First-principles data

MACE-MPA-0 (machine-learned potential) gives W2Ti2CN (space group Imm2, orthorhombic) (remark: doubtful: it relaxed to a cell whose proportions differ from the given one's by over 8%) a mean atomic volume of 12.6 Å^3/atom. PET-OMat-S (machine-learned potential) predicts that Ge3SeTe2 (space group P3m1, trigonal) (-1.2% biaxial strain in the (0001) plane) has a mean atomic volume of 26.6 Å^3/atom. BLYP predicts that RuBe2H6 (space group Fm-3m, cubic) has a mean atomic volume of 6.4 Å^3/atom. DFT (LDA) gives CdSiBi2 (space group I-42d, tetragonal) a mean atomic volume of 31.9 Å^3/atom. DFT-PBEsol gives omega-phase titanium a mean atomic volume of 16.5 Å^3/atom. In experiments on Ti (P63/mmc), the volume is 17.64 Å³/atom (diffraction). DFT-PBEsol gives B6As5N (space group P31m, trigonal) a mean atomic volume of 12.1 Å^3/atom. DFT-r2SCAN predicts that MgSe (magnesium selenide) (space group I-4m2, tetragonal) has a mean atomic volume of 26.3 Å^3/atom. DFT-PBEsol predicts that ZrPtGe (space group P-62m) has a mean atomic volume of 16.9 Å^3/atom. Experimentally, ZrPtGe (Pnma) has a volume of 16.91 Å³/atom (295 K, diffraction). DFT-r2SCAN predicts that CuLaSi (space group I-4m2, tetragonal) has a mean atomic volume of 21.4 Å^3/atom. When CuLaSi (P63/mmc) is measured, the volume is 21.41 Å³/atom (diffraction). DFT-PBEsol gives AuYOS (space group R-3m, rhombohedral) a mean atomic volume of 16.9 Å^3/atom. HSE12 gives Al2Ga3N4P (space group R3m, rhombohedral) (+1% biaxial strain in the (10-10) plane) a mean atomic volume of 12.6 Å^3/atom. DFT-HSE06 predicts that KCs2I3 (space group P-3m1, trigonal) has a mean atomic volume of 54.7 Å^3/atom. DFT (LDA) predicts that Sn2PbSSeTe (space group I4mm) has a mean atomic volume of 26.9 Å^3/atom. MACE-MPA-0 (machine-learned potential) predicts that Ge2Si3C2 (space group R3m, rhombohedral) has a mean atomic volume of 15.0 Å^3/atom. MACE-MPA-0 (machine-learned potential) predicts that PbZnAg2Te4 (space group I-42m, tetragonal) (at 2 GPa) has a mean atomic volume of 32.3 Å^3/atom. DFT (LDA) gives scheelite-type rubidium pertechnetate a mean atomic volume of 16.9 Å^3/atom. In the lab, RbTcO4 (I41/a) shows a volume of 18.70 Å³/atom (diffraction). DFT-HSE06 predicts that CaGe (space group Cmcm, orthorhombic) has a mean atomic volume of 24.9 Å^3/atom. HSE06+D3(BJ) gives ordered InSe0.75S0.25 (space group R3m, rhombohedral) (+0.5% uniaxial strain along [11-20]) a mean atomic volume of 27.5 Å^3/atom. GFN1-xTB (tight binding) predicts that Cu (copper) (+1% uniaxial strain along [001]) has a mean atomic volume of 14.0 Å^3/atom. As measured, unstrained Cu (Fm-3m) has a volume of 11.58 Å³/atom (diffraction). DFT (LDA) predicts that MgZnO2 (space group P3m1) has a mean atomic volume of 11.5 Å^3/atom. HISS predicts that LaRh2Si2N (space group I4/mmm) has a mean atomic volume of 15.5 Å^3/atom. DFT-PBEsol gives TiNa2Cs2Te4 (space group C222, orthorhombic) a mean atomic volume of 41.2 Å^3/atom. DFT-PBEsol predicts that AgMgCl3 (space group R-3, rhombohedral) (+4.5% biaxial strain in the (0001) plane) has a mean atomic volume of 22.7 Å^3/atom. DFT-r2SCAN predicts that Sr2SiGeO6 (space group Fm-3m) has a mean atomic volume of 10.4 Å^3/atom. AM05 gives Nb2Pt3 (space group Immm) a mean atomic volume of 15.7 Å^3/atom. DFT (LDA) predicts that CaPbF4 (space group P4/mmm, tetragonal) has a mean atomic volume of 14.3 Å^3/atom. DFT-PBEsol gives AgHg2BSe4 (space group I-4) (+0.8% biaxial strain in the (001) plane) a mean atomic volume of 23.6 Å^3/atom. r2SCAN+rVV10 gives Co2NiGa (space group F-43m) a mean atomic volume of 11.5 Å^3/atom. DFT-PBEsol predicts that ZrSc4Ag (space group P4/mmm, tetragonal) has a mean atomic volume of 22.0 Å^3/atom. DFT (LDA) predicts that ordered Ga0.25Al0.75P0.25As0.75 (space group Cm, monoclinic) has a mean atomic volume of 22.0 Å^3/atom. SevenNet-0 (machine-learned potential) predicts that Sn3In7 (space group C2/m, monoclinic) (remark: doubtful: it relaxed to a cell whose proportions differ from the given one's by over 8%) has a mean atomic volume of 27.7 Å^3/atom. DFT-HSE06 predicts that ordered Mg0.5Cd0.5Te (space group P-4m2, tetragonal) (at 0.5 GPa) has a mean atomic volume of 34.0 Å^3/atom.